Computed values

CsBiSSe (space group No. 160); PET-OMat-S (machine-learned potential); C44 19.68 GPa; Poisson's ratio (Hill) 0.265; polycrystalline longitudinal sound velocity 3.168 km/s; v_t (polycrystal) 1.792 km/s; Θ_D (elastic) 184.8 K
MgHg2ZnTe4 (space group I-4); MACE-MPA-0 (machine-learned potential); C44 21.38 GPa; Poisson's ratio (Hill) 0.319; polycrystalline longitudinal sound velocity 3.076 km/s; v_t (polycrystal) 1.585 km/s; Θ_D (elastic) 162.2 K
Zn₂GeTe₄ (space group No. 121); PET-OMAD-S (machine-learned potential); C44 26.33 GPa; Poisson's ratio (Hill) 0.247; polycrystalline longitudinal sound velocity 3.084 km/s; v_t (polycrystal) 1.787 km/s; Θ_D (elastic) 190.8 K
HfTaGe (space group P4/nmm); PET-OMat-S (machine-learned potential); C44 74.29 GPa; Poisson's ratio (Hill) 0.321
Li₂V₂Se₃S (space group No. 156); PET-OMAD-S (machine-learned potential); C44 48.24 GPa; Poisson's ratio (Hill) 0.217; polycrystalline longitudinal sound velocity 5.350 km/s; v_t (polycrystal) 3.215 km/s; Θ_D (elastic) 422.8 K
V₂CSb (space group No. 194); PET-OMat-S (machine-learned potential); C44 61.56 GPa; Poisson's ratio (Hill) 0.319; polycrystalline longitudinal sound velocity 5.630 km/s; v_t (polycrystal) 2.902 km/s; Θ_D (elastic) 405.0 K
HfMnCoSn (space group No. 216), fixed TiMnCoSn cell; BEEF-vdW; C44 130.6 GPa; maximum site-projected spin moment 0.000 μ_B; Poisson's ratio (Hill) 0.275; polycrystalline longitudinal sound velocity 5.800 km/s; v_t (polycrystal) 3.232 km/s; Θ_D (elastic) 444.1 K
Au₈Li (space group No. 139); MACE-MPA-0 (machine-learned potential); C44 31.00 GPa; Poisson's ratio (Hill) 0.412; polycrystalline longitudinal sound velocity 3.002 km/s; v_t (polycrystal) 1.163 km/s; Θ_D (elastic) 150.9 K
Ag₄SO₅ (space group No. 87); PET-OMAD-S (machine-learned potential); C44 71.98 GPa; Poisson's ratio (Hill) 0.333; polycrystalline longitudinal sound velocity 4.971 km/s; v_t (polycrystal) 2.490 km/s; Θ_D (elastic) 367.0 K
Li2ReCl6 (space group P-31m); r2SCAN+rVV10 (remark: not the ground state); C44 4.00 GPa; maximum site-projected spin moment 2.069 μ_B; Poisson's ratio (Hill) 0.260
silicon carbide (SiC) (space group No. 82); PET-OMAD-S (machine-learned potential); C44 176.6 GPa; Poisson's ratio (Hill) 0.201; Vickers hardness (empirical model) 21.62 GPa; polycrystalline longitudinal sound velocity 11.09 km/s; v_t (polycrystal) 6.784 km/s; Θ_D (elastic) 1012 K [measured: SiC (3C, F-43m): Debye temperature = 1200 K (300 K); SiC (alpha, P63mc): Knoop hardness = 2480 kgf/mm² (abrasive grade, about 98% SiC); SiC (phase not stated): longitudinal speed of sound = 12099 m/s (ceramic), transverse speed of sound = 7.74 km/s (ceramic, SiC-B grade, density 3.23 g/cm3); SiC (α, P63mc): Poisson's ratio = 0.16 (ceramic, sintered)]
MoTi5ZrN7 (space group R3m); SevenNet-l3i5 (machine-learned potential); C44 99.91 GPa; Poisson's ratio (Hill) 0.347; polycrystalline longitudinal sound velocity 8.159 km/s; v_t (polycrystal) 3.945 km/s; Θ_D (elastic) 610.2 K
MgSc2Fe (space group P4/mmm); HSE12s (remark: doubtful: differences from other cells or methods may come from unequal k-meshes, smearings or other settings); C44 83.36 GPa
Pd₈In (space group No. 139); PET-OMat-S (machine-learned potential); C44 61.00 GPa; Poisson's ratio (Hill) 0.380; polycrystalline longitudinal sound velocity 4.176 km/s; v_t (polycrystal) 1.836 km/s; Θ_D (elastic) 246.0 K
rock-salt yttrium monosulfide (space group No. 225); PBEsol; C44 23.62 GPa; Poisson's ratio (Hill) 0.302; polycrystalline longitudinal sound velocity 5.814 km/s; v_t (polycrystal) 3.096 km/s; Θ_D (elastic) 377.2 K [measured: C44 = 30 GPa, Poisson's ratio = 0.284 (NaCl type, polycrystal), longitudinal speed of sound = 5.794 km/s (single crystal, isotropic average of ultrasonic single-crystal elastic constants), transverse speed of sound = 3.181 km/s (single crystal, isotropic average of ultrasonic single-crystal elastic constants), Debye temperature = 387 K (NaCl structure, from elastic constants)]
Ti8Ru3Cu5 (space group P4mm); MACE-MPA-0 (machine-learned potential); C44 76.27 GPa; Poisson's ratio (Hill) 0.339; polycrystalline longitudinal sound velocity 5.417 km/s; v_t (polycrystal) 2.674 km/s; Θ_D (elastic) 365.9 K
CaCoNiSiGe (space group P4mm); MACE-MPA-0 (machine-learned potential); C44 58.93 GPa; Poisson's ratio (Hill) 0.270; polycrystalline longitudinal sound velocity 5.585 km/s; v_t (polycrystal) 3.135 km/s; Θ_D (elastic) 413.3 K
AgCu5 (space group P-3m1); EAM (force field); C44 24.89 GPa; Poisson's ratio (Hill) 0.399; polycrystalline longitudinal sound velocity 4.067 km/s; v_t (polycrystal) 1.666 km/s; Θ_D (elastic) 238.7 K
In4GaSb5 (space group I-4); LDA; C44 31.57 GPa; Poisson's ratio (Hill) 0.283; Vickers hardness (empirical model) 3.680 GPa; polycrystalline longitudinal sound velocity 3.723 km/s; v_t (polycrystal) 2.047 km/s; Θ_D (elastic) 212.9 K
Re₆IrCo (space group No. 123); MACE-MPA-0 (machine-learned potential); C44 206.5 GPa; Poisson's ratio (Hill) 0.275; polycrystalline longitudinal sound velocity 5.451 km/s; v_t (polycrystal) 3.037 km/s; Θ_D (elastic) 414.1 K
NiPd₂Co (space group No. 139); PET-OMat-S (machine-learned potential); C44 108.6 GPa; Poisson's ratio (Hill) 0.290; polycrystalline longitudinal sound velocity 5.021 km/s; v_t (polycrystal) 2.728 km/s; Θ_D (elastic) 383.4 K
ZnHg3STe3 (space group R3m); SevenNet-0 (machine-learned potential); C44 7.92 GPa; Poisson's ratio (Hill) 0.390; polycrystalline longitudinal sound velocity 2.646 km/s; v_t (polycrystal) 1.125 km/s; Θ_D (elastic) 118.6 K
NaCuBi₂O₂S₂ (space group No. 115); MACE-MPA-0+D3(BJ) (machine-learned potential); C44 19.87 GPa; Poisson's ratio (Hill) 0.345; polycrystalline longitudinal sound velocity 4.006 km/s; v_t (polycrystal) 1.947 km/s; Θ_D (elastic) 254.2 K
Ti4N3 (space group I4/mmm); GFN1-xTB (tight binding); C44 85.75 GPa; Poisson's ratio (Hill) 0.349; polycrystalline longitudinal sound velocity 7.634 km/s; v_t (polycrystal) 3.673 km/s; Θ_D (elastic) 561.4 K